Computed values

Formula  Symmetry  Functional  V/N [Å3/atom]  experiment
As1 Rb1  P2₁2₁2₁  r2SCAN  35.0  volume 34.27 Å³/atom (diffraction)
pentavanadium octasulfide  C2/m  r2SCAN+rVV10  17.1  -
Li2SrZn2Ge2  R-3m  r2SCAN  19.4  -
Co4 Ge1 Mn3  I4/mmm  r2SCAN  11.5  -
Al2 Ca1 Si2  P3̄m1  r2SCAN  21.1  volume 21.11 Å³/atom (diffraction)
uranium trisilicide  Pm3̄m  r2SCAN  16.3  volume 16.36 Å³/atom (diffraction)
HgCd3Se4  P-43m  r2SCAN+rVV10  28.5  -
Co2 Cu1 Ni4  R3̄m  r2SCAN  10.7  -
Al3 Ba3 N5  P1̄  r2SCAN  16.2  -
magnesium diboride  I4₁/amd  r2SCAN+rVV10  9.3  MgB2 (P6/mmm): volume 9.68 Å³/atom (diffraction)
B1 Cu1 Ni2  C2/m  r2SCAN  9.5  -
La1 Pd4 Y1  Cmcm  r2SCAN  20.3  -
Al3 Au1 Ta2  P6₃/mmc  r2SCAN  15.8  -
F5 Mg1 Sb1  P1̄  r2SCAN+rVV10  13.8  -
O2 Pd1 Rb2  Immm  r2SCAN  17.9  -
As3 Ge1 In1 Zn1  Cm  r2SCAN+rVV10  24.1  -
Hf2Ti3C4  C2/m  r2SCAN  12.4  -
MnZrO3  R3c  r2SCAN  12.1  -
Fe1 Pd2 Pt5  P4/mmm  r2SCAN  14.9  -
Hf3 N1 Zn1  Cmcm  r2SCAN  16.3  -
Ba2 Mg1 O5 Ti1  Ima2  r2SCAN+U  15.0  -
spinel ZnCr2S4  Fd-3m  r2SCAN  17.9  volume 17.78 Å³/atom (diffraction)
Be1 Cu2 Si1 Te4  I4̄2m  HSEsol  24.5  -
Ga1 Sb3 Te6  R3m  HSE06+D3  29.0  -
Ag2 In4 Sc1  P4/mmm  r2SCAN  22.1  -
Al1 B2 Bi1 O6  R3̄  r2SCAN  10.2  -
Ca2 Fe2 N3  C2/m  r2SCAN  13.2  -
Fe5 Gd1 Si3  P4/mmm  r2SCAN  13.8  -
Hg3HfTe2Cl6  P21/c  r2SCAN+rVV10  28.9  -
Br2 Tl1  Pnna  HSE06+D3  36.4  volume 36.14 Å³/atom (diffraction)
chalcopyrite CuGaS2  I-42d  HSE06  18.9  volume 18.72 Å³/atom (diffraction)
Ta6 Ti1 W5  Amm2  r2SCAN  16.9  -